When Lu$_2$ScAlO$_6$ (space group P4/mmm) is calculated with DFT (PBE), the energy of formation is -3.0 eV per atom.
We ran SevenNet-0 (machine-learned potential) on Li$_3$LaPSb (space group P3m1) and found that its lowest optical phonon at the zone centre (negative if imaginary) is 80.47 cm⁻¹.
When HgPbSSe (space group R3m) is calculated with PET-MAD-S 1.6 (machine-learned potential), the lowest optical phonon at the zone centre (negative if imaginary) is 51.91 cm⁻¹.
We ran DFT (PBEsol) on chalcopyrite ZnSnAs$_2$ and found that its elastic constant C44 is 42.14 GPa, its Poisson's ratio (Hill average) is 0.277, its longitudinal speed of sound in a polycrystal is 4.331 km/s, its transverse speed of sound in a polycrystal is 2.405 km/s and its elastic Debye temperature is 272.5 K. Measurements on it find a transverse speed of sound of 2.49 km/s and a Debye temperature of 271 K (chalcopyrite, calorimetric, 0 K value, low-temperature specific heat).
We ran MACE-MPA-0 (machine-learned potential) on TaCo6Ge6 (space group P6/mmm) (-1% uniaxial strain along [1-100]) and found that its energy relative to the unstrained cell is 0.925 meV/atom and its uniaxial stress, positive in tension is -2.287 GPa.
We ran HSE06 hybrid DFT on MgCdPI (space group P3m1) (+0.5% biaxial strain in the (0001) plane) and found that its calculated band gap is 1.2 eV.
We ran rSCAN on Hf$_6$BiSb (space group P$\bar{6}$m2) and found that its density of states within about 0.2 eV of the Fermi level is 1.158 states/eV per atom.
When NbW$_3$S$_8$ (space group Imm2) is calculated with rev-vdW-DF2, the energy of formation is -1.0 eV per atom.
When Sr$_2$TiSnO$_6$ (space group P4/mmm) is calculated with LAK (remark: doubtful: it includes the strain energy of another functional's geometry), the energy of formation is -3.0 eV per atom.
When RbZn$_4$As$_3$ (space group P4/mmm) is calculated with PBE0, the calculated smallest direct gap is 1.238 eV. In experiments on it, the band gap is 0.58 eV (polycrystal, Arrhenius fit of intrinsic resistivity above 595 K).
We ran PBE0@PBE on In$_5$Al$_3$P$_7$As (space group Cm) (-3% biaxial strain in the (001) plane) and found that its calculated smallest direct gap is 2.692 eV.
We ran DFT (PBE) on Sr$_2$PbZr$_3$O$_9$ (space group P4/mmm) (at 4 GPa) and found that its volume is 14 Å³ per atom.
We ran DFT (PBEsol) on CoCu (space group P6$_3$/mmc) (+1% biaxial strain in the (0001) plane) and found that its volume is 11 Å³ per atom.
When Co$_3$Ni$_5$Si$_8$ (space group Pm) (-1% uniaxial strain along [001]) is calculated with DFT (PBE), the calculated band gap is 0.0 eV.
When Sn$_2$GeSi$_5$ (space group Cm) (+1.6% uniaxial strain along [001]) is calculated with DFT (PBEsol), the energy relative to the unstrained cell is 1.607 meV/atom and the uniaxial stress, positive in tension is 1.431 GPa.
When CdB2ZrO6 (space group R-3) is calculated with rVV10 (remark: doubtful: it includes the strain energy of another functional's geometry), the energy of formation is -2.7 eV per atom.